Computed values

Bi2CdCaK2 in No. 115 by HSE -> computed bandgap 0.66 eV
NiCo2Sn2 in P-6m2 by r²SCAN (remark: not the ground state) -> density of states within about 0.2 eV of the Fermi energy 0.577 states/eV per atom, spin polarization near the Fermi level -39.23 %, largest on-site spin moment 1.516 μB
Ag2ZnIn2Se4S in Cm by LMBJ -> me* 0.17 m_e
InGaTe3 in P21/m by HSE06+D3(BJ) -> computed Eg (direct) 0.483 eV
SnCaPb2Te4 in No. 10 by r²SCAN (remark: doubtful) -> me* 0.14 m_e
MoCa2O5 in No. 5 by GGA-PBEsol -> me* 3.07 m_e
MnSrCs2I6 in No. 225 by HSE -> E_f -1.59 eV per atom
Ruddlesden–Popper Ti2Sr3O7 by HSE -> E_f -3.22 eV per atom
TiPtAl2 in P4/mmm by HSE (remark: doubtful: it includes the strain energy of another functional's geometry) -> E_f -0.82 eV per atom
Pt3Ir6Zr2Hf in No. 12 by GGA-PBEsol -> volume 15.4 Å^3/atom
TiPTe in No. 71 by GGA-PBEsol -> compression modulus 106 GPa
BiOsNb in No. 216 by HSE12 -> Poisson's ratio (Hill) 0.341, polycrystalline P-wave velocity 4.643 km s⁻¹, polycrystalline shear wave velocity 2.280 km s⁻¹, θD^el 278.8 K
TiIn2F6 in No. 12 by r²SCAN (remark: doubtful: it relaxed to a cell whose proportions differ from the given one's by over 8%) -> directional harmonic mean hole mass ⟨1/mh*⟩⁻¹ 0.720 m_e, GH 5.87 GPa, Young's modulus (Voigt–Reuss–Hill average) 15.23 GPa, Poisson's ratio (Hill) 0.296, polycrystalline P-wave velocity 2.248 km s⁻¹
AlW2ZrC2 in No. 194, lattice fixed to that of ZrTa2AlC2 by MS2 -> computed bandgap 0.00 eV
MoTiSiGe3 in C2, -2.25% biaxial strain in the (010) plane, other dimensions held by GGA-PBEsol -> computed bandgap 0.00 eV
Fe2AgIO6 in No. 146 by HISS -> wavenumber of the lowest-lying optical phonon at the Brillouin zone centre (negative if imaginary) 76.90 1/cm
rhombohedral GaLaO3, uniaxial strain ∥ [1-100]: +3.6% by B1WC -> computed Eg (direct) 5.049 eV; vs observed: unstrained GaLaO3 (Pnma): band gap 4.4 eV
H5NBr2 in No. 44, under 4 GPa pressure by HSE06+D3 -> wavenumber of the lowest-lying optical phonon at the Brillouin zone centre (negative if imaginary) 87.60 1/cm
KCsAsF6 in No. 156 by r²SCAN -> wavenumber of the lowest-lying optical phonon at the Brillouin zone centre (negative if imaginary) 58.83 1/cm
MgGeP2 in P-4m2 by r²SCAN -> wavenumber of the lowest-lying optical phonon at the Brillouin zone centre (negative if imaginary) 105.6 1/cm
HfCu2Se3 in No. 11 by PET-OMat-S (machine-learned potential) (remark: without LO-TO splitting) -> highest-frequency Γ mode without LO–TO splitting 247 1/cm
B1 ZnO, uniaxial strain ∥ [001]: +0.5% by r²SCAN -> volume 9.7 Å^3/atom; vs observed: unstrained ZnO (P63mc): volume 11.90 Å³/atom (293 K, diffraction)
MoVN2 in No. 58 by optB88-vdW -> density of states within about 0.2 eV of the Fermi energy 0.480 states/eV per atom
Pt2Cu5Ag in I4/mmm by HSE12 -> computed bandgap 0.00 eV
Au2RbCs3P2 in No. 6 by r²SCAN -> me* 0.42 m_e
Mg2Zn3S3Se2 in R3m by GGA-PBEsol (remark: doubtful) -> lattice thermal conductivity in the c direction at 300 K 5.157 W/mK
Al2MoFe3 in No. 156 by EAM (force field) -> polycrystalline shear wave velocity 2.805 km s⁻¹, θD^el 392.9 K
AlIn2BAs4 in No. 38 by r²SCAN -> a-axis lattice constant 3.990 Å, b-axis length 7.975 Å, cell parameter along the c axis 11.57 Å, mass per unit volume 5.117 g cm⁻³, ⟨dNN⟩ 2.332 Å, shortest B–X distance (X in the first shell) 2.149 Å
Fr2Na3Br2Cl3 in Cm by r²SCAN+D3(BJ)-ATM (remark: doubtful: it includes the strain energy of another functional's geometry) -> mixing enthalpy with respect to C2/m Fr2Na3Br5 and C2/m Fr2Na3Cl5 2.396 meV atom⁻¹
AgAuIn2 in No. 225, lattice fixed to that of Mg2AuAg by r²SCAN -> ⟨dNN⟩ 2.840 Å, average of the 8 shortest interatomic distances from the In site 2.840 Å
Pt2RhSc in No. 123, lattice fixed to that of ScRhAu2 by TPSS -> computed bandgap 0.00 eV
FeCa2O3 in No. 71 by BEEF-vdW (remark: not the ground state; doubtful: the gap is so narrow that the bands may be inverted) -> me* 2.04 m_e